First-principles data

NaSr2InI2Br4 [P1], at 0.5 GPa | DFT-HSE06 | volume: 39.0 Å³/atom
H6OsSr2 [Fm-3m] | DFT-r2SCAN | volume: 12.3 Å³/atom
Ag2AsS3 [Imm2], -3% biaxial strain in the (100) plane | DFT-PBEsol | volume: 20.6 Å³/atom
wurtzite AsB [P63mc] | HISS | volume: 13.4 Å³/atom [expt.: AsB (F-43m): volume 13.63 Å³/atom (diffraction)]
C2TaV2 [R-3m] | AM05 | volume: 10.9 Å³/atom
Al2Ga2PAsSb2 [Amm2] | TM (remark: doubtful: the cell isn't fully relaxed) | volume: 24.8 Å³/atom
Ga2InP3 [I-4m2] | DFT-HSE06 | volume: 22.0 Å³/atom
ordered Mg0.2Cd0.8S [R3m], -1.2% biaxial strain in the (11-20) plane | DFT-PBEsol | volume: 24.0 Å³/atom
AlMo3Nb3Ta [R3] | DFT-PBEsol | volume: 16.4 Å³/atom
Mo3TaTi2 [P3m1] | DFT-r2SCAN | volume: 16.2 Å³/atom
C2NbTi [P4/mmm] | r²SCAN+D3(BJ)-ATM | volume: 10.7 Å³/atom
C4Hf2LuSc3 [C2] | DFT-PBEsol | volume: 15.3 Å³/atom